Calculated properties

Calculations on CCo2La2Sn2 (No. 12) with DFT (r2SCAN) yield a calculated band gap E_g of 0.0 eV.
Calculations on AgCrO7P2 (No. 14) with r²SCAN+U yield a calculated band gap E_g of 3.1 eV.
With hybrid DFT (HSE06), we obtain for FeCo2Ge2 (Pmma) a calculated band gap E_g of 0.0 eV.
Calculations on CsRhS3U (No. 63) with hybrid DFT (HSE06) yield a calculated band gap E_g of 0.0 eV.
With DFT (r2SCAN), we obtain for TiMoSn4 (I4/mcm) a calculated band gap E_g of 0.0 eV.
With hybrid DFT (HSE06), we obtain for BaH6LaNa (No. 143) a calculated band gap E_g of 3.6 eV.
Calculations on F2H2K2Mg (No. 139) with hybrid DFT (HSE06) yield a calculated band gap E_g of 4.6 eV.
Calculations on Mo2NaO8V (No. 12) with hybrid DFT (HSE06) yield a calculated band gap E_g of 2.3 eV.
With DFT (r2SCAN), we obtain for GaPd9Sb2 (No. 123) a calculated band gap E_g of 0.0 eV.
Calculations on Ga3NiSc2 (No. 8) with DFT (r2SCAN) yield a calculated band gap E_g of 0.0 eV.
Calculations on BCuLaO5Ra (No. 100) with hybrid DFT (HSE06) yield a calculated band gap E_g of 2.7 eV.
With r²SCAN+rVV10, we obtain for Br6CaCdSr (No. 163) a calculated band gap E_g of 4.0 eV.
With DFT (r2SCAN), we obtain for FeLa4 (No. 43) a calculated band gap E_g of 0.0 eV.
Calculations on F6KRb2Rh (No. 225) with hybrid DFT (HSE06) yield a calculated band gap E_g of 4.7 eV.
With hybrid DFT (HSE06), we obtain for K2MgO6Rh2 (No. 148) a calculated band gap E_g of 1.2 eV.
With hybrid DFT (HSE06), we obtain for GeMnSr (No. 129) a calculated band gap E_g of 0.3 eV.
With hybrid DFT (HSE06), we obtain for BaGaNdO4 (No. 19) (remark: 4f levels left out) a calculated band gap E_g of 5.5 eV.
Calculations on TlAg2OsCl8 (P-1) with hybrid DFT (HSE06) yield a calculated band gap E_g of 0.4 eV.
Calculations on CuSiO3·H2O (No. 148) with hybrid DFT (HSE06) yield a calculated band gap E_g of 4.4 eV. Experiment gives it a band gap of 3.8 eV (rhombohedral dioptase, hexahydrate, powder, 300 K, UV-VIS reflectance).
Calculations on B4ErMo (No. 55) with GW (G0W0@r²SCAN) (remark: 4f levels left out) yield a calculated band gap E_g of 0.4 eV.
With DFT (r2SCAN), we obtain for Ag9La11Rh4 (No. 65) a calculated band gap E_g of 0.0 eV.
With DFT (r2SCAN), we obtain for In5Mg12Zn2 (No. 12) a calculated band gap E_g of 0.0 eV.
Calculations on Cu2F6Pd (No. 15) with r²SCAN+U yield a calculated band gap E_g of 0.9 eV.
Calculations on MgRb2Te4Th (No. 10) with hybrid DFT (HSE06) yield a calculated band gap E_g of 1.8 eV.
Calculations on Ag2Au2Ge (No. 12) with hybrid DFT (HSE06) yield a calculated band gap E_g of 0.0 eV.
With hybrid DFT (HSE06), we obtain for KEuHgSe3 (Cmcm) a calculated band gap E_g of 0.3 eV.
Calculations on Na2AgNpO6 (C2/m) with hybrid DFT (HSE06) (remark: Its Ag is formally divalent, but has no moment here. Opposed spins weren't tried, and may lie lower and have a far wider gap, so this state and its values may be false) yield a calculated band gap E_g of 1.8 eV.
Calculations on C15H17Cl2NO2 (P-1) with hybrid DFT (HSE06) yield a calculated band gap E_g of 3.5 eV.
Calculations on F4FeMg (No. 65) with hybrid DFT (HSE06) yield a calculated band gap E_g of 3.9 eV.
With hybrid DFT (HSE06), we obtain for F11OV3 (No. 4) a calculated band gap E_g of 3.5 eV.
With hybrid DFT (HSE06), we obtain for Br2H6N2Pb (No. 12) a calculated band gap E_g of 4.0 eV.
With hybrid DFT (HSE06), we obtain for Li3NpSc2Se6 (No. 12) a calculated band gap E_g of 1.6 eV.